Computed values

rhombohedral ordered Cd0.25Zn0.75Te (#160) was studied in AM05, where its volume equals 30 Å³/atom.
Within LDA, trigonal beryllium telluride (#164) is found to have a volume of 22 Å³/atom.
cubic CsRbCdZnF6 (#216) was studied in GAM, where its volume equals 17 Å³/atom.
hexagonal LaPdSi (#187) ([1-100] axis strained uniaxially by -2.4%) was studied in r²SCAN, where its volume equals 22 Å³/atom.
rhombohedral PdAl4Si (#166) was studied in r²SCAN, where its volume equals 17 Å³/atom.
NaGeH (P21/m) was studied in AM05, where its volume equals 18 Å³/atom.
tetragonal TaNb2Si2 (#127) was studied in LDA, where its volume equals 15 Å³/atom.
Within r2SCAN+SOC, monoclinic Ge4Si3C (#6) is found to have a volume of 19 Å³/atom.
Within PBEsol, hexagonal Hf3AuAl3Si2 (#189) is found to have a volume of 17 Å³/atom.
Within r²SCAN, 3R-LaCuO2 is found to have a volume of 18 Å³/atom. Experimentally, LaCuO2 (R-3m) has a volume of 18.10 Å³/atom (diffraction).
Within PBEsol, tetragonal niobium trialuminide (#123) is found to have a volume of 16 Å³/atom.
monoclinic Cd2Hg3STe4 (#8) ([010] axis strained uniaxially by -0.8%) was studied in PBEsol0+SOC, where its volume equals 32 Å³/atom.
Within r²SCAN, tetragonal Ta2AuMg (#123) is found to have a volume of 18 Å³/atom.
Within PET-OMat-S (machine-learned potential), tetragonal Na3GaI4 (#139) is found to have a volume of 36 Å³/atom.
Within HSE06, ZnIn2Se4 (P-42m) (-1% biaxial strain in the (001) plane) is found to have a volume of 27 Å³/atom. Measurements on unstrained ZnIn2Se4 (I-4) find a volume of 26.60 Å³/atom (diffraction).
Within PBEsol, Al5PAs4 (I-4) is found to have a volume of 22 Å³/atom.
monoclinic ordered FeAl1.5Ga0.5 (#5) was studied in r²SCAN, where its volume equals 13 Å³/atom.
VZr2 (P6/mmm) was studied in SOGGA, where its volume equals 19 Å³/atom.
Within PET-MAD-S 1.6 (machine-learned potential), 4H-germanium is found to have a volume of 23 Å³/atom. Measurements on Ge (Fd-3m) find a volume of 22.63 Å³/atom (diffraction).
orthorhombic Y2Si3Al3 (#47) was studied in r²SCAN, where its volume equals 18 Å³/atom.
Within PBEsol, rhombohedral Zr3SeS2 (#155) is found to have a volume of 18 Å³/atom.
Within PBEsol, ilmenite sodium metaniobate (-1% isotropic strain within the (0001) plane) is found to have a volume of 13 Å³/atom. When unstrained NaNbO3 (R-3) is measured, the volume is 12.83 Å³/atom (diffraction).
Within PET-OMat-S (machine-learned potential), cubic BaSrNb2O6 (#225) (P = 7.5 GPa) is found to have a volume of 13 Å³/atom.
tetragonal MgCu4P2 (#136) (-0.8% isotropic strain within the (001) plane) was studied in HSE03, where its volume equals 14 Å³/atom.